Computed values

r²SCAN predicts that SrCu2Ge2 in I4/mmm has a net magnetization of 0.00 μB/atom.
DD-RSH-CAM with spin-orbit coupling predicts that Ca2PI in R-3m, no. 166 has a calculated DD-RSH-CAM minimum direct gap minus fundamental gap of 0.38 eV.
r2SCAN+rVV10 gives Ga2AgTe3I in Cm, no. 8 a cell volume per atom of 32.5 Å^3/atom.
r²SCAN gives wurtzite-derived Mg2PN3 a formation enthalpy of -1.12 eV per atom.
r2SCAN with spin-orbit coupling predicts that Ga2AgS3I in Cm, no. 8 has a Rashba coupling strength α_R at the bottom of the conduction band in r2SCAN of 0.14 eV Å, a proportion of conduction band edge spin polarization along one axis, r2SCAN meta-GGA of 71 %, an overall uniaxial spin fraction at the conduction band minimum in r²SCAN of 71 % and a ΔE_valley (VBM, r2SCAN) of 0.000 meV.
r²SCAN gives chalcopyrite AgGaS2 in I-42d a net magnetization of 0.00 μB/atom.
r²SCAN predicts that Ga2BeSe4 in I-42m, no. 121 has a r2SCAN electronic dielectric constant of 6.76.
r²SCAN gives Ga2Rh5As in Pbam, no. 55 a bulk elastic modulus of 204 GPa.
HSE06 gives vacancy-ordered double perovskite cesium hafnium chloride a calculated lowest direct bandgap of 5.53 eV. As measured, it has an optical gap of 5.6 eV (powder, photoluminescence excitation maximum of the intrinsic 375 nm emission).
PBEsol predicts that Rh5LaSi2 in Immm, no. 71 has a density of 9.36 g cm⁻³ and a total DOS at the Fermi energy of 0.54 per eV per atom.
a fit to the RPA's screening (on r2SCAN's bands) predicts that Ga2BeS4 in I-42m, no. 121 has a screening parameter of 1.28 Å⁻¹.
r2SCAN+rVV10 predicts that BiCa2I in R-3m, no. 166 has a cell volume per atom of 35.1 Å^3/atom.